First-principles data

* C$_{6}$H$_{18}$CaN$_{2}$O$_{7}$ (space group C2/c): r2SCAN+rVV10 volume 8.3 Å³/atom; vs measured: volume 8.73 Å³/atom (213 K, diffraction)
* AgGaScSn (space group Pmmm): r2SCAN volume 19.4 Å³/atom
* Ba2SrSn2As4 (space group C2/m): r2SCAN+rVV10 volume 30.6 Å³/atom
* CsMgTiI6 (space group C2): r2SCAN+U+rVV10 volume 45.0 Å³/atom
* CoGaY (space group Pnma): r2SCAN volume 18.2 Å³/atom
* C12H19N3O4 (space group Pc): r2SCAN+rVV10 volume 8.6 Å³/atom
* Cu$_{2}$Ge$_{2}$Y (space group I4/mmm): r2SCAN volume 16.7 Å³/atom
* Bi$_{2}$CaLi$_{2}$Sr (space group P$\bar{3}$m1): r2SCAN+rVV10 volume 27.2 Å³/atom
* CuS$_{2}$Y (space group P2/m): r2SCAN volume 20.4 Å³/atom; vs measured: CuS2Y (Pnma): volume 21.06 Å³/atom (diffraction)
* Cu$_{2}$O$_{24}$P$_{6}$TeTi$_{3}$ (space group R3): r2SCAN volume 12.7 Å³/atom
* HfPdPt$_{2}$ (space group P4/mmm): r2SCAN volume 16.0 Å³/atom
* As$_{4}$CrV (space group Cm): r2SCAN volume 16.1 Å³/atom
* Cl$_{6}$TaTe$_{2}$ (space group P$\bar{1}$): r2SCAN+rVV10 volume 28.2 Å³/atom; vs measured: volume 28.74 Å³/atom (diffraction)
* Ge$_{8}$La$_{5}$Mg$_{8}$ (space group C2/m): r2SCAN volume 24.2 Å³/atom
* GePt$_{5}$ (space group C2/m): r2SCAN volume 15.3 Å³/atom
* Ga$_{16}$Pd$_{7}$Zr$_{6}$ (space group Fm$\bar{3}$m): r2SCAN volume 16.5 Å³/atom
* EuNpO$_{8}$P$_{2}$ (space group P$\bar{1}$): r2SCAN+U volume 12.2 Å³/atom
* IrNiY$_{2}$ (space group Fm$\bar{3}$m): r2SCAN volume 19.6 Å³/atom
* C17H16N2O5 (space group Cc): r2SCAN+rVV10 volume 9.4 Å³/atom
* Sr3Ag4In2 (space group C2/m): r2SCAN volume 27.6 Å³/atom
* AlI$_{6}$O$_{18}$Rb$_{2}$ (space group R$\bar{3}$): r2SCAN volume 15.6 Å³/atom
* KIrF$_{6}$ (potassium hexafluoroiridate(V)) (space group R$\bar{3}$): r2SCAN volume 14.6 Å³/atom
* La2GdMg3Rh2Pt (space group Amm2): r2SCAN volume 22.2 Å³/atom
* Ag3PO4 (space group I-42m): r2SCAN volume 14.3 Å³/atom; vs measured: Ag3PO4 (P-43n): volume 13.68 Å³/atom (diffraction)